Simulation summary

We ran MACE-MPA-0 (machine-learned potential) on GeO2 (I-4m2) and found that its average volume per atom is 17.9 Å^3/atom. As measured, GeO2 (P42/mnm) has a volume of 9.26 Å³/atom (diffraction). We ran DFT (PBEsol) on fcc elemental silver and found that its average volume per atom is 16.7 Å^3/atom. Measurements on Ag (Fm-3m) find a volume of 17.05 Å³/atom (293 K, diffraction). We ran EAM (force field) on Fe2Pt3Pd3 (P4mm) and found that its average volume per atom is 13.9 Å^3/atom. We ran PET-MAD-S 1.6 (machine-learned potential) on ReBiO4 (Cmcm) and found that its average volume per atom is 13.2 Å^3/atom. When it is measured, the volume is 13.20 Å³/atom (diffraction). When rubidium copper selenide (Rb5CuSe3) (P-62m) (+1% biaxial strain parallel to (11-20)) is calculated with DFT (PBE), the average volume per atom is 41.9 Å^3/atom. We ran DFT (PBE) on S1 Se1 Zn2 (R-3m) and found that its average volume per atom is 18.0 Å^3/atom. When orthorhombic Ca2Si (Pnma) is calculated with PET-OMAD-S (machine-learned potential), the average volume per atom is 26.5 Å^3/atom. When LiInO2 (lithium indate) (P4/mmm) (under 10 GPa pressure) is calculated with rev-vdW-DF2, the average volume per atom is 9.8 Å^3/atom. When indium gallium nitride (InGaN2) (P3m1) (under 8 GPa pressure) is calculated with vdW-DF-C09, the average volume per atom is 13.1 Å^3/atom. We ran DFT (PBEsol) on Al2Ga2NP3 (R3m) (at 1.5 GPa) and found that its average volume per atom is 17.8 Å^3/atom. When KNbO3 (potassium niobium oxide) (Amm2) (+2% uniaxial strain parallel to [100]) is calculated with DFT (PBE), the average volume per atom is 13.5 Å^3/atom. In experiments on unstrained KNbO3 (Amm2), the volume is 12.94 Å³/atom (diffraction). When α-beryllium dichloride (Ibam) (+1.2% biaxial strain parallel to (001)) is calculated with rVV10, the average volume per atom is 21.9 Å^3/atom. Measurements on unstrained BeCl2 (Ibam) find a volume of 22.58 Å³/atom (diffraction). When ruthenium cobalt nickel silicide (RuCoNiSi6) (P3m1) is calculated with DFT (PBEsol), the average volume per atom is 13.4 Å^3/atom. When hcp nickel is calculated with DFT-LDA, the average volume per atom is 10.1 Å^3/atom. In the lab, Ni (Fm-3m) shows a volume of 10.94 Å³/atom (293 K, diffraction). When WZ indium(III) phosphide is calculated with DFT (PBE), the average volume per atom is 26.5 Å^3/atom. In the lab, InP (F-43m) shows a volume of 25.27 Å³/atom (diffraction). We ran CHGNet 0.3.0 (machine-learned potential) on scandium indium aluminum nitride (Sc2In2Al3N7) (R3m) (-2% biaxial strain parallel to (0001)) and found that its average volume per atom is 10.4 Å^3/atom.